Task: estimate the HSE06 result for RuC<sub>4</sub>O<sub>4</sub> (space group Ibam).
Answer: calculated smallest direct gap 3.124 eV

Task: estimate the MACE-MPA-0 (machine-learned potential) result for Rb<sub>2</sub>CdGeO<sub>4</sub> (space group I-4).
Answer: shear modulus (Hill average) 14.77 GPa, Young's modulus (Hill average) 40.06 GPa, elastic constant C11 93.60 GPa, elastic constant C12 26.33 GPa, elastic constant C13 40.24 GPa and elastic constant C33 43.83 GPa

Q: What does r²SCAN+D3(BJ) give for WReS<sub>2</sub>Se<sub>2</sub> (space group P3m1)?
A: The energy of formation is -0.52 eV per atom.

Q: What does PET-OMat-S (machine-learned potential) give for Ca<sub>2</sub>SnN<sub>2</sub> (space group C2/m)?
A: The energy of formation is -0.57 eV per atom.

Task: estimate the BEEF-vdW result for CoNi<sub>5</sub> (space group Cmmm) (remark: doubtful: it includes the strain energy of another functional's geometry).
Answer: energy of formation 0.03 eV per atom

Q: What does r2SCAN give for Hg2GeTe4 (space group I-42m)?
A: The onset of strong absorption (10 per μm) is 1.512 eV, the reflectance at 589 nm is 33.60 %, the refractive index at 589 nm is 3.352, the extinction coefficient at 589 nm is 1.119, the refractive index at 193 nm is 1.627 and the extinction coefficient at 193 nm is 1.881.

Q: What does rVV10 give for Zn2OCl2 (space group Fddd)?
A: The calculated smallest direct gap is 2.280 eV.

Task: estimate the LDA result for BaPd<sub>4</sub>O<sub>8</sub> (space group R-3m).
Answer: density of states within about 0.4 eV of the Fermi level 0.829 states/eV per atom

Q: What does PET-OMAD-S (machine-learned potential) give for WZn6 (space group Fm-3m)?
A: The lowest optical phonon at the zone centre (negative if imaginary) is 72.34 cm⁻¹.

Task: estimate the r2SCAN result for VMn2GaO6 (space group R3).
Answer: net moment 1.00 μB per atom

Task: estimate the r2SCAN result for FeCo<sub>3</sub>Al<sub>2</sub> (space group P4/mmm) (+0.5% uniaxial strain along [001]) (remark: doubtful).
Answer: spin polarisation near the Fermi level 13.63 %

Task: estimate the PET-OMat-S (machine-learned potential) result for Pt<sub>2</sub>CoSi (space group Fmmm).
Answer: volume 13.6 Å³ per atom

Q: What does r2SCAN give for a sheet of HfSSe (remark: doubtful)?
A: The electron affinity is 4.88 eV.

Task: estimate the HSE06 result for UGeS (space group P4/nmm).
Answer: calculated band gap 0.00 eV

Q: What does PBEsol give for PdNi<sub>2</sub>Cu<sub>2</sub>In (space group P3m1)?
A: The calculated band gap is 0.00 eV.

Task: estimate the EAM (force field) result for Zr<sub>5</sub>Cu<sub>3</sub> (space group P4/mmm) (remark: without LO-TO splitting).
Answer: top optical phonon 188 cm⁻¹

Measurements on unstrained La2NiO4 (K2NiF4 type, I4/mmm) find a band gap of 4.0 eV.
Task: estimate the PBEsol result for La2NiO4 (space group I4/mmm) (+2% biaxial strain in the (001) plane).
Answer: calculated band gap 0.00 eV

Q: What does SevenNet-l3i5 (machine-learned potential) give for Ni<sub>5</sub>TlP (space group P4/mmm)?
A: The elastic constant C44 is 39.76 GPa, the Poisson's ratio (Hill average) is 0.355, the longitudinal speed of sound in a polycrystal is 4.598 km/s, the transverse speed of sound in a polycrystal is 2.178 km/s and the elastic Debye temperature is 311.6 K.

Q: What does vdW-DF-cx give for Pd<sub>2</sub>Se<sub>3</sub> (space group Cmcm) (remark: doubtful: it includes the strain energy of another functional's geometry)?
A: The energy of formation is -0.21 eV per atom.

Q: What does HSEsol give for ZnIn2SnSb4 (space group Amm2) (remark: doubtful: it includes the strain energy of another functional's geometry)?
A: The energy relative to the I-42m order is 9.851 meV/atom.

Task: estimate the rVV10 result for AlGaSe2 (space group Cm).
Answer: hole mass (harmonic mean over directions) 0.245 m_e, shear modulus (Hill average) 16.70 GPa, Young's modulus (Hill average) 42.42 GPa and Poisson's ratio (Hill average) 0.270

Task: estimate the MEAM (force field) result for NiPt (space group Pmma) (at 3 GPa).
Answer: volume 12.9 Å³ per atom

When VRh (P4/mmm) at ambient pressure is measured, the volume is 13.58 Å³/atom (diffraction).
Q: What does r2SCAN give for L10 VRh (at 12 GPa)?
A: The volume is 12.8 Å³ per atom.

Task: estimate the EAM (force field) result for Fe<sub>4</sub>Pt<sub>3</sub>Pd<sub>2</sub> (space group C2/m).
Answer: shear modulus (Hill average) 59.35 GPa, Young's modulus (Hill average) 163.1 GPa, Poisson's ratio (Hill average) 0.374, longitudinal speed of sound in a polycrystal 4.533 km/s, transverse speed of sound in a polycrystal 2.033 km/s and elastic Debye temperature 289.4 K